Calculated properties

With DFT (PBEsol), we obtain for W5Ni (#65) (at 7.5 gigapascals) a cell volume per atom of 14.6 Å3/atom.
With PBE+U, we obtain for GdY2Ge4 (#63) a cell volume per atom of 22.6 Å3/atom.
Calculations on Al5GaN6 (#157) (ε = -4.5% along [0001], all other strain components zero) with HSE06@PBE yield a theoretical minimum direct band gap of 5.286 eV.
With DFT (PBEsol), we obtain for CrTiCN (Cm) (+3.6% biaxial strain in the (001) plane) a net magnetization of 0.00 Bohr magnetons per atom.
Calculations on A-type yttrium sesquioxide (under biaxial strain of -1% in the (10-10) plane) with CHGNet 0.3.0 (machine-learned potential) yield a lowest zone-centre optic mode frequency (negative when imaginary) of 118.2 cm^-1.
Calculations on TiTa3 (R-3m) (on the lattice of TiMo3) with DFT (PBEsol) yield a mean nearest-neighbour distance of 2.691 Å and a mean Ta-site bond distance (CN = 8) of 2.708 Å.
With r²SCAN+SOC, we obtain for niobium monophosphide (#187) a cell volume per atom of 16.0 Å3/atom.
With DFT (PBEsol), we obtain for Al3As2P (Cmc21) a theoretical electronic band gap of 1.70 eV.
Calculations on InGaSTe (Pmn21) (+3% uniaxial strain along [100], other dimensions held) with HSE06@PBE (remark: doubtful) yield a theoretical electronic band gap of 1.35 eV.
Calculations on Pd2In3 (#164) (same cell size and shape as Ni2In3) with DFT (PBE) yield a product of resistivity and electron mean free path along the c direction of 18.00 10⁻¹⁶ Ω m².
Calculations on Ti3Co3Ge2Si (#189) with PW91 (remark: doubtful: the average over energy may be far from the value at the Fermi level itself, and can even change the other way) yield an electronic density of states near the Fermi level (within about 0.2 eV) of 0.854 states/eV per atom.
In experiments on unstrained BaO2 (I4/mmm), the volume is 16.33 Å³/atom (diffraction). Calculations on tetragonal BaO2 (I4/mmm) (+3% uniaxial strain along [110]) with PET-OMat-S (machine-learned potential) yield a cell volume per atom of 17.5 Å3/atom.
Calculations on MgSnS3 (#160) with r²SCAN+rVV10 yield a theoretical electronic band gap of 0.00 eV.
With LAK, we obtain for Mn2FeNi3 (#47) (+6.75% shear deformation between [010] and [100]) an electronic density of states near the Fermi level (within about 0.2 eV) of 0.474 states/eV per atom, a spin polarisation of the electronic states near the Fermi level of -50.71 % and a maximum local spin moment of 3.664 μ_B.
Calculations on Zr5AgSb3 (P63/mcm) (-1.6% uniaxial strain along [11-20]) with DFT (PBE) yield a cell volume per atom of 21.4 Å3/atom.
Calculations on GdYPt2Pb2 (#160) with LAK yield a maximum local spin moment of 6.925 μ_B.